Simulation summary

- PtSe$_2$, 2D form: LDA calculated smallest direct gap 1.499 eV
- Pb$_3$Ge$_5$S$_3$Se$_5$, 2D form, at the lattice parameters of Sn$_3$Ge$_5$S$_3$Se$_5$: HSEsol calculated smallest direct gap 1.518 eV
- ordered Ge$_{0.5}$Si$_{0.5}$O$_2$ [No. 51]: PBE0@PBE calculated smallest direct gap 6.853 eV
- TiGeSiO$_6$ [No. 3], uniaxial strain ε = -1.2% along [001]: r²SCAN calculated smallest direct gap 4.825 eV
- Ga$_2$AlSb$_3$ [No. 44]: GW (G0W0@PBEsol) calculated smallest direct gap 0.780 eV
- ordered W$_{0.5}$Mo$_{0.5}$S$_2$ [No. 12], under 3 GPa: HSE03 calculated smallest direct gap 1.869 eV [experimental value: W0.5Mo0.5S2 (alloy, P63/mmc) at ambient pressure: smallest direct gap 1.92 eV (80 K, reflectance)]
- PbBi2Te4, sheet: GGA-PBEsol calculated smallest direct gap 1.196 eV
- ordered Zr$_{0.5}$Ti$_{0.5}$O$_2$ [No. 4]: r2SCANh calculated smallest direct gap 3.831 eV [experimental value: Zr0.5Ti0.5O2 (alloy, Pbcn): band gap 3.65 eV (diffuse reflectance at room temperature)]
- SnPb$_3$O$_4$ [No. 107], (001) in-plane biaxial strain of -2.4%: GW (G0W0@PBE) calculated smallest direct gap 2.204 eV
- Ta$_2$O$_5$ [No. 12]: r²SCAN calculated smallest direct gap 3.755 eV [experimental value: Ta2O5 (Amm2): band gap 4.0 eV (powder, diffuse reflectance)]
- PbZrO$_3$ [No. 62]: revPBE calculated smallest direct gap 2.706 eV
- MgCd$_2$Zn$_3$O$_6$ [No. 8], (100) in-plane biaxial strain of +1.2%: HSE06@PBE calculated smallest direct gap 2.114 eV
- Hg$_2$Zn$_3$SeTe$_4$ [No. 44], (001) in-plane biaxial strain of +3%: HSEsol calculated smallest direct gap 0.962 eV
- zincblende CdS, (001) in-plane biaxial strain of -2%: PBE+D3(BJ) calculated smallest direct gap 1.101 eV [experimental value: unstrained CdS (sphalerite, F-43m): band gap 2.42 eV (298 K)]
- Ga$_3$P$_2$As [No. 119]: PBE0 calculated smallest direct gap 2.595 eV
- Rh2O3(II)-type In$_2$O$_3$, strained +6.75% in shear between [010] and [100]: HSE06@PBE calculated smallest direct gap 2.115 eV [experimental value: unstrained In2O3 (Ia-3): band gap 2.7 eV]
- ZnSe [P63mc], on the lattice of ZnS: GGA-PBE calculated smallest direct gap 1.835 eV [experimental value: unstrained ZnSe (zincblende, F-43m): band gap 2.82 eV (0 K)]
- Cs2CdSeSO6 [R3m]: LDA calculated smallest direct gap 3.216 eV
- Ga4P3As [Amm2], +0.75% uniaxial strain along [100]: HSE06@PBE calculated smallest direct gap 2.088 eV
- ordered In$_{0.5}$Ga$_{0.5}$P [No. 156], uniaxial strain ε = -2% along [1-100]: HSE06@PBE calculated smallest direct gap 1.246 eV [experimental value: unstrained In0.5Ga0.5P (alloy, F-43m): band gap 1.98 eV]
- Cd2TeSe [Cm], +1.5% uniaxial strain along [010]: r2SCAN+D3(BJ) calculated smallest direct gap 0.920 eV
- SnGeS$_2$Se$_2$, 2D form, uniaxially strained by -2% along a shortest lattice vector: r²SCAN calculated smallest direct gap 0.628 eV
- α-RuP4 [P21/c]: HSE calculated smallest direct gap 1.667 eV [experimental value: band gap 0.38 eV (r, CdP4 type, powder, 300 to 500 K, thermal gap, twice the resistivity activation energy, resistivity vs temperature)]
- KBiHf$_2$O$_6$ [No. 38], (001) in-plane biaxial strain of +1.5%: HSE06@PBE calculated smallest direct gap 5.146 eV
- ordered Mg$_{0.25}$Zn$_{0.75}$O [No. 6], strained +2.25% in shear between [001] and [100]: GW (G0W0@PBE) calculated smallest direct gap 2.804 eV [experimental value: Mg0.25Zn0.75O (alloy, wurtzite, P63mc): band gap 3.8 eV (film, 300 K, optical absorption)]
- ordered Hf$_{0.25}$Zr$_{0.75}$Se$_2$ [No. 164], (0001) in-plane biaxial strain of +1.6%: HSE06+D3(BJ)-ATM (remark: doubtful: the step to a band edge, which was taken from another method's bands, may not hold here) calculated smallest direct gap 0.879 eV
- ordered Cd$_{0.5}$Zn$_{0.5}$O [No. 156]: RPBE calculated smallest direct gap 0.246 eV
- Ge2ZrSiO6 [Pmm2]: LDA calculated smallest direct gap 2.253 eV
- BaSnO$_3$ [No. 221], under 8 GPa: rSCAN calculated smallest direct gap 2.643 eV [experimental value: BaSnO3 (cubic perovskite, Pm-3m) at ambient pressure: smallest direct gap 3.57 eV (single crystal, 300 K, STEM-EELS)]
- wurtzite Si$_{0.5}$Ge$_{0.5}$: GW (G0W0@PBE) calculated smallest direct gap 0.802 eV
- ordered MgI$_{0.5}$Br$_{1.5}$, 2D form: LDA calculated smallest direct gap 3.261 eV
- w-AlN: GW (G0W0@LDA) calculated smallest direct gap 5.659 eV [experimental value: band gap 6.2 eV (2H, direct)]